Computed values

WC gives CaGeC (P4/nmm, tetragonal) a density of states within about 0.2 eV of the Fermi energy of 0.257 states/eV per atom. DFT-HSE06 gives Pd3Au (I4/mmm) (-2.25% biaxial strain in the (100) plane) a computed bandgap of 0.00 eV. DFT-PBEsol predicts that Rb4KH5 (R-3m, rhombohedral) (biaxially strained by -1% in the (0001) plane) has a softest optical mode frequency at q = 0 (negative if unstable) of 34.10 cm-1, a ⟨ε∞⟩ of 2.957, an isotropically averaged refractive index n(λ → ∞) of 1.720 and a birefringence (ne − no) of 0.003. DFT-r2SCAN gives Sr4YSc7O16 (Pm) a static dielectric constant κ of 18.9. HSEsol predicts that zinc indium selenide (R3m, rhombohedral) has a computed bandgap of 0.69 eV. When ZnIn2Se4 (defect chalcopyrite, I-4) is measured, the band gap is 1.82 eV (298 K). WC gives Pt3CuAl2 (P3m1, trigonal) (biaxially strained by +3.6% in the (0001) plane) a cell volume per atom of 15.3 Å3/atom. DFT-PBEsol predicts that Mg2LaTaO6 (P2_1/c, monoclinic) has a computed smallest valence-to-conduction band gap at the same k-point of 4.115 eV. PET-OMat-S (machine-learned potential) gives WIrCu (P4/nmm) (remark: without LO-TO splitting) a maximum zone-center phonon frequency (no LO-TO splitting) of 228 cm-1. DFT (LDA) predicts that MgHfP2 (R-3m, rhombohedral) has a density of states within about 0.4 eV of the Fermi energy of 0.188 states/eV per atom. B1WC predicts that YIn2AlN4 (Cmmm, orthorhombic) has a computed bandgap of 1.41 eV. DFT-PBEsol predicts that Rh3MgIn2 (P-3m1, trigonal) has a bulk modulus B0 of 163 GPa. DFT-PBEsol gives BaSrCa2P2O (I4mm, tetragonal) (+1% uniaxial strain parallel to [001]) an energy difference ΔE with respect to the unstrained lattice of 0.620 meV/atom and a uniaxial stress σ (positive in tension) of 0.815 GPa. DFT-HSE06 gives LiNbSeO6 (R3, rhombohedral) a computed bandgap of 3.19 eV. DFT-PBEsol predicts that GaAl4N2P3 (I-4m2, tetragonal) has a formation energy from the elements of -0.65 eV atom⁻¹. DFT (LDA) predicts that rhombohedral graphite (carbon) (R-3m, rhombohedral) (biaxially strained by -3.6% in the (0001) plane, cell otherwise fixed) has a computed bandgap of 0.00 eV. Measurements on unstrained C (phase not stated) find a band gap of 5.5 eV (indirect). DFT-PBEsol predicts that PtInSi (F-43m) has a softest optical mode frequency at q = 0 (negative if unstable) of 164.9 cm-1. PET-OMat-S (machine-learned potential) gives Ba2Cu3P (Pmm2) a cell volume per atom of 24.5 Å3/atom. DFT-r2SCAN gives Ag3TiF7 (Cm, monoclinic) (remark: without LO-TO splitting) a maximum zone-center phonon frequency (no LO-TO splitting) of 554 cm-1. AM05 gives Ba2STe (R3m) a cell volume per atom of 37.0 Å3/atom. PET-OMat-S (machine-learned potential) gives TaNb2Pt3Al6 (Cmmm) (remark: doubtful: the cell and its end members may not have kept one structure) a mixing energy relative to NbPtAl2 and TaPtAl2 in the P4/mmm structure of -0.127 meV/atom. DFT-PBEsol gives Ti4PdInC2 (P-6m2, hexagonal) (at the lattice parameters of Ti4CuInC2) an e-ph resistivity at 300 K (I ∥ ab) of 40.23 uOhm cm, a ρph(300 K) along c of 152.7 uOhm cm, an e-ph coupling constant of 0.757 and an average distance an electron travels between collisions at 300 K of 3.655 nm. DFT-PBEsol predicts that Cd2Ge2AsP3 (C2) (+2% uniaxial strain along [100]) has a softest optical mode frequency at q = 0 (negative if unstable) of 55.36 cm-1. r2SCAN+rVV10 predicts that NbMo2Se2Te4 (P3m1) (at 3 GPa) has an a of 3.471 angstrom, a unit-cell parameter c of 20.30 angstrom, a ρ of 7.475 g/cm^3, an average nearest-neighbor distance ⟨dNN⟩ of 2.663 angstrom, a shortest center-to-vertex distance in the Mo coordination polyhedron of 2.694 angstrom and a distance from Mo to its farthest first-shell neighbor of 2.704 angstrom. DFT-r2SCAN gives TiZr3Cu2 (P4mm, tetragonal) an a of 3.152 angstrom, a unit-cell parameter c of 11.03 angstrom, a ρ of 6.802 g/cm^3, an average nearest-neighbor distance ⟨dNN⟩ of 2.788 angstrom and an average distance between Ti and its 13 nearest neighbours of 2.948 angstrom. r2SCAN+D4 gives Zn2Si (Fm-3m, cubic) (biaxially strained by +1% in the (001) plane) a density of states within about 0.2 eV of the Fermi energy of 0.190 states/eV per atom, a ⟨vF⟩ of 10.12 10⁵ m/s, an energy difference ΔE with respect to the unstrained lattice of 0.962 meV/atom and a mean biaxial stress (tension positive) of 0.936 GPa. DFT (LDA) gives In2GeTe (I-42d, tetragonal) a formation energy from the elements of -0.10 eV atom⁻¹. r2SCAN+SOC gives Mg3Y6Al2In (Immm, orthorhombic) (+1.5% [010]/[001] shear strain) a density of states within about 0.4 eV of the Fermi energy of 0.575 states/eV per atom. DFT-r2SCAN gives VFe2Ni (R-3m, rhombohedral) (at the lattice parameters of MnFe2Ni) (remark: doubtful; without LO-TO splitting) a maximum zone-center phonon frequency (no LO-TO splitting) of 326 cm-1. r2SCAN+rVV10+SOC gives ZnMoS4 (P2/c, monoclinic) a cell volume per atom of 20.4 Å3/atom. DD-RSH-CAM gives Sr2Ge (Fm-3m) a computed bandgap of 0.79 eV. DFT-PBEsol predicts that Rb2Pt3Te4 (Fmmm, orthorhombic) has a transverse wave speed cT in a polycrystalline solid of 0.958 km s⁻¹ and a θD from elastic constants of 101.9 K. PET-OMat-S (machine-learned potential) predicts that rhombohedral potassium niobate (R3m, rhombohedral) has a cell volume per atom of 13.7 Å3/atom. In the lab, KNbO3 (P4mm) shows a volume of 12.98 Å³/atom (diffraction).